Calculated properties

* (11-24) Zn2Y2Te surface (P-6m2): r2SCAN+rVV10 work function 3.55 eV
* nickel gallate (Imma): Boltzmann equation in the hybrid HSE06 (remark: without scattering by spins) κph anisotropy ratio (max/min, 300 K, HSE06-BTE) 1.03, LTC in the most thermally resistive direction at 300 K from the phonon Boltzmann equation at the HSE06 level 34.81 W/mK, average lattice thermal conductivity at 300 K (HSE06) 35.17 W/mK [experiment: NiGa2O4 (alloy, Fd-3m): thermal conductivity = 4 W/(m K) (film, 40 nm, 295 K, time-domain thermoreflectance)]
* VTi2O4 (C2/m): r2SCAN+U with the gap of HSE06, with independent particles optical constant k of the film at 365 nm 0.49, optical constant n of the film at a wavelength of 365 nm 1.95
* chrome carbide (Pnma): r2SCAN net magnetic moment μ 0.00 μB per atom
* Al2SiTe (I-42d): r2SCAN lattice thermal conductivity along the most conductive direction at 300 K (BTE, r2SCAN) 16.20 W/mK
* Cu2InGaTe4 (I-4), temperature: 300, mass of: Ga, mass: 27.0: Boltzmann equation in r2SCAN+rVV10, with Ga's mass set to 27 share of κ_lat due to interband phonon tunnelling at 300 K (r2SCAN, Boltzmann equation, mass substitution on one element) 0.89 %, four-phonon scattering fraction for heat-carrying modes at 300 K from the Boltzmann transport equation with r2SCAN and an altered atomic mass for one element 16.8 %, Λ50 at 300 K (phonon BTE, r2SCAN, mass of one element changed) 166.1 nm, lattice thermal conductivity along the a axis at 300 K from the Boltzmann transport equation in r2SCAN with the atomic mass of one element changed 8.54 W/mK, b-axis lattice thermal conductivity at 300 K (BTE, r2SCAN) with the atomic mass of one element changed 8.54 W/mK, phonon thermal conductivity in the c direction at 300 K from the BTE with r2SCAN force constants and one element assigned a different mass 7.89 W/mK
* Y2Ni7 (R-3m): r2SCAN enthalpy of formation -0.34 eV atom⁻¹
* InCa2N (Cmcm): r2SCAN, with independent particles optical constant k of the film at 193 nm 1.11, optical constant n of the film at a wavelength of 193 nm 1.15
* Zr3Ba4O10 (I4/mmm): an optimally tuned hybrid (PBE-based, with a spin-orbit correction) calculated lowest direct band gap minus fundamental band gap from the optimally tuned hybrid 0.15 eV
* NaCd2InTe4 (I-42m): r2SCAN optical dielectric constant calculated with r2SCAN 6.64
* antiperovskite InNi3N: Meep, on r2SCAN wire-grid polarisation extinction ratio for 365 nm light 23.6 dB, wire-grid polarizer transmittance at 365 nm 67 %
* ScMg2O3 (Immm): phonons alone in r2SCAN, at 300 K electron mean free path λ at 300 K (r2SCAN, with any SOC correction) 6.1 nm, phonon contribution to the electrical resistivity at 300 K 42.36 μΩ cm
* AgScS2 (R3m): HSE06+D3 volume 20.0 Å³ per atom
* CdMg5S6 (C2/m): Boltzmann transport with scattering in proportion to the density of states (r2SCAN's bands fitted to HSE06's, with spin-orbit coupling) thermopower at 600 K for electron doping of 10²¹ cm⁻³ in the DOS scattering model -14 μV/K, Seebeck coefficient at 600 K and a hole concentration of 10²¹ cm⁻³ with a scattering rate proportional to the density of states 3 μV/K
* ZrSiO4 (I41/amd): Boltzmann equation in r2SCAN relative coherence contribution to the lattice thermal conductivity at 300 K (BTE, r2SCAN) 2.00 %, highest-to-lowest directional ratio of lattice thermal conductivity κl at 300 K obtained by solving the BTE with r2SCAN force constants 1.20, smallest principal value of the lattice thermal conductivity tensor at 300 K calculated with the r²SCAN functional 20.2 W/mK, r2SCAN BTE mode-averaged phonon linewidth normalized by frequency at 300 K 0.90 %, directionally averaged lattice thermal conductivity κL at 300 K from the r2SCAN phonon BTE 21.52 W/mK [experiment: thermal conductivity = 5.02 W/(m K) (zircon, ceramic, 298 K)]
* Sn3SrS4 (Pm): ensemble Monte Carlo (on r2SCAN's valleys corrected by HSE06) electron drift velocity reduction from E_peak to 2E_peak 16 %, peak electron drift velocity 0.803 10⁷ cm/s, electric field to reach 90% of the maximum electron drift velocity 67 kV/cm, electron drift mobility in the field direction from Monte Carlo simulation 170 cm²/Vs, electron ⟨E⟩ at 100 kV/cm 0.117 eV, average electron transit velocity for the first 50 nm traveled in a 100 kV/cm field 0.84 10⁷ cm/s
* Nb2Tl5S4Br9 (Immm): r2SCAN+rVV10 enthalpy of formation -0.98 eV atom⁻¹
* Sn2Sr3O7 (Cmcm), gap: own: r2SCAN, with independent particles highest principal refractive index n_max (λ → ∞) 1.95, WDD single-effective-oscillator energy Eo 8.5 eV
* Zn2NI (Pnma): DD-r2SCANH with spin-orbit coupling calculated E_gap 3.30 eV
* holmium monotelluride (Pm-3m): r2SCAN+rVV10 density 9.28 g/cm^3, density of states at the Fermi level 0.365 per eV per atom
* SbS (P-3m1): rev-vdW-DF2 net magnetic moment μ 0.00 μB per atom
* (10-1) Ta3BiO9 surface (P2_1/m): r2SCAN surface energy 0.81 J/m2
* Co12Na2Si7 (P-6): r2SCAN enthalpy of formation -0.19 eV atom⁻¹
* Cd2Sn2SbAs3 (C2): r2SCAN+rVV10, harmonic softest cell-doubling zone-boundary phonon in r2SCAN (imaginary frequencies given as negative) 34 cm⁻¹, highest q = 0 phonon frequency from the analytic part of the r2SCAN dynamical matrix 226 cm⁻¹, lowest Γ-point optical phonon frequency (r2SCAN, negative if imaginary) 38 cm⁻¹, centre of gravity of the r²SCAN vibrational density of states 134 cm⁻¹, r2SCAN ZPE 25.0 meV/atom, ratio of upper to lower edge energy of the lowest-energy phonon gap with the r2SCAN meta-GGA (taken as 1 if gapless) 1